Simulation summary

According to revPBE+D3(BJ), 2H-SnS2 (space group P-3m1) has a m_h* (harmonic average over directions) of 0.548 m_e.
At the PBE level, Ta substituting for Mo in a sheet of MoSSe (1 in 12) (remark: doubtful) shows a workfunction of 5.2 eV.
At the PBE level, the (11-20) surface of BaSi2 (space group P6/mmm) (10.2 Å film) shows a workfunction of 2.7 eV.
In experiments on VCo2Sn (Fm-3m), the volume is 13.37 Å³/atom (diffraction). At the PET-OMat-S (machine-learned potential) level, Heusler VCo2Sn shows a volume per atom of 14 Å^3/atom.
At the PBEsol level, a (100) slab of PtPdGeSi (space group #31) (film thickness 7.2 Å) shows a workfunction of 4.7 eV.
At the HSE06 level, CoBi2SnO6 (space group #146) shows a computed E_LUMO − E_HOMO of 3.037 eV and a largest on-site spin moment of 2.710 μ_B.
According to optB88-vdW, Sb substituting for Ge in wurtzite SiGe (space group P63mc) (1 in 18) (remark: doubtful: it includes the strain energy of another functional's geometry) has a substitutional energy of 1.1 eV.
At the PBE level, In at the Mn position (In_{Mn}) in thortveitite-type Mn2V2O7 (substitution level 1/6) shows a cell parameter a of 6.381 Å, a unit cell dimension b of 8.860 Å, a unit-cell edge length c of 5.087 Å, a mean dopant-site bond length (CN = 6) of 2.199 Å and a volume change per atom of 1.404 %.
According to PBEsol, the neutral Nb vacancy (V_{Nb}) (3-fold site) in Nb3AlC2 (space group #194) (simulation box of 48 atoms) has a DOS near E_F (about ±0.4 eV) of 0.305 states/eV per atom.
At the PBE level, Se at the F position (Se_{F}) (site 3 of 3) in InBF4 (space group #62) (substitution level 1/16) shows an average distance from the dopant atom to the nearest neighboring atom of 2.173 Å and a volume change per atom of 8.433 %.
According to SCAN, the neutral Al vacancy (V_{Al}) (site 2 of 2) in LuGaAl2O6 (space group #146) (simulation box of 40 atoms) has a computed widest DOS gap near the Fermi level E_F of 3.989 eV and a computed E_LUMO − E_HOMO of 0.765 eV.
According to LDA, Pt3Pd2Ni3Si4 (space group Pm) has a DOS near E_F (about ±0.4 eV) of 0.221 states/eV per atom.
According to PBEsol, a two-dimensional crystal of SnPbSSe has a CBM depth below vacuum of 3.2 eV.
According to PBEsol, N at the O position (N_{O}) (next to 3 Ir) in WIr3O8 (space group #148) (6.25% N doping) has a cell parameter a of 6.968 Å, a unit-cell edge length c of 8.416 Å, a mean dopant-site bond length (CN = 3) of 1.904 Å and a volume change per atom of 0.125 %.
According to GFN1-xTB (tight binding), TiSnSi8C10 (space group Pm) has a volume per atom of 11 Å^3/atom.
At the PBE level, a (110) slab of ZnCdO2 (space group #123) (film thickness 9.2 Å) shows a workfunction of 4.8 eV.
According to PBE, As at the N position (As_{N}) (site 3 of 4) in Ga3AlN4 (space group #156) (substitution level 1/16) has a substitutional energy of 3.5 eV.
At the PBEsol level, SnGeSiN4 (space group #11) (remark: doubtful) shows an E_form of -0.3 eV per atom.
At the MACE-MPA-0 (machine-learned potential) level, a neutral Li interstitial (Li_{i}) in Ba2SrTi3O9 (space group #99) (30-site supercell, all Δμ = 0 relative to the elemental phases) shows an E_f of 0.7 eV.
In experiments on ZnSe (P63mc), the band gap is 2.8 eV (wurtzite). According to HSE06@PBE, wurtzite ZnSe has a computed minimum vertical band gap of 2.430 eV.
At the PBEsol level, SrPbHfTiO6 (space group #82) shows a computed electronic band gap of 2.5 eV.
At the PBE+D3(BJ) level, Sb substituting for P (site 4 of 4) in Al3P2As (space group P3m1) (1 in 16) shows a substitutional energy of 1.4 eV.
According to PBEsol, a (010) slab of AlBN2 (space group #26) (film thickness 5.0 Å) has an ionization potential (IP) of 5.2 eV.
According to PBEsol, a (0001) slab of YbMg2Sb2 (space group #164) (film thickness 7.4 Å) has an average nearest-neighbour interatomic distance of 2.844 Å, a slab thickness between the outermost nuclei of 4.950 Å and a minimum atomic pair distance r_min of 2.746 Å.
According to PBEsol, a (11-20) slab of B2NP (space group #160) (film thickness 5.8 Å) has a CBM depth below vacuum of 4.3 eV.
According to PBE, the neutral W vacancy (V_{W}) in WN (space group #194) (simulation box of 36 atoms) has a DOS near E_F (about ±0.4 eV) of 0.414 states/eV per atom.
At the PBE level, O at the N position (O_{N}) (next to 4 Sc and 2 Y) in YScN2 (space group #123) (substitution level 1/16) (remark: doubtful: it includes the strain energy of another functional's geometry) shows a substitutional energy of -3.2 eV.
At the PBE level, a (001) slab of Hf2Ti3N5 (space group #71) (film thickness 7.6 Å) shows a workfunction of 3.0 eV.
According to r2SCAN, a (0001) slab of Lu2O3 (space group #164) (film thickness 16.9 Å) has an ionization potential (IP) of 7.0 eV.
According to PET-OMat-S (machine-learned potential), C at the N position (C_{N}) (site 1 of 3) in TaNb4N5 (space group #187) (substitution level 1/20) has a substitutional energy of 1.4 eV.
According to PBE+D3, a (100) slab of In2AlSb3 (space group #119) (film thickness 6.8 Å) (remark: doubtful: so small a gap may close between the k-points) has a computed electronic band gap of 0.0 eV.
According to PBEsol, Al6AsP5 (space group #8) has a volumetric mass density of 2.599 g/cm³, an average nearest-neighbour interatomic distance of 2.374 Å, a cell parameter a of 6.741 Å, a unit cell dimension b of 11.68 Å, a unit-cell edge length c of 6.741 Å and a β (conventional cell) of 109.5 degrees.